Computed values

Within PET-OMat-S (machine-learned potential), Mg₃Pt₂Cu intermetallic (Cmmm, #65) is found to have a volume of 15.8 Å³/atom.

the niobium copper carbide Nb₂CuC (R3̄m, #166) was studied in SevenNet-0 (machine-learned potential), where its volume equals 14.2 Å³/atom.

Pb2Sb2O4BrCl (Amm2) (+1.6% uniaxial strain along [001]) was studied in r2SCAN meta-GGA, where its volume equals 19.8 Å³/atom.

Within r2SCAN meta-GGA, NaCl-type HgSe is found to have a volume of 23.6 Å³/atom. In the lab, HgSe (F-43m) shows a volume of 28.15 Å³/atom (diffraction).

Within GGA-PBEsol, Sc₂O₂Te (P3̄m1, #164) is found to have a volume of 15.5 Å³/atom.

Within r2SCAN meta-GGA, the barium calcium telluride Ba₄CaTe₅ (I4/mmm, #139) is found to have a volume of 42.0 Å³/atom.

Within optB88-vdW, In₄PAs₂Sb (P4̄m2, #115) is found to have a volume of 30.3 Å³/atom.

Within DFT-LDA, Sn2GeSi (P3m1) is found to have a volume of 26.5 Å³/atom.

Cs5AuI4 (I4/mmm) was studied in r2SCAN meta-GGA, where its volume equals 57.2 Å³/atom.

Within PET-OMat-S (machine-learned potential), Zr₃ScFe₂Pd₂ intermetallic (I4mm, #107) (remark: doubtful: it relaxed to a cell whose proportions differ from the given one's by over 8%) is found to have a volume of 17.1 Å³/atom.

Within vdW-DF2, the titanium oxide TiO₂ (I4/mmm, #139) is found to have a volume of 26.4 Å³/atom. Experiment gives TiO2 (P42/mnm) a volume of 10.41 Å³/atom (diffraction).

Within MACE-MPA-0 (machine-learned potential), D019 Fe₃Sn (P6₃/mmc, #194) (+1.2% equibiaxial strain in (0001)) is found to have a volume of 14.4 Å³/atom. Experimentally, unstrained Fe3Sn (P63/mmc) has a volume of 13.98 Å³/atom (diffraction).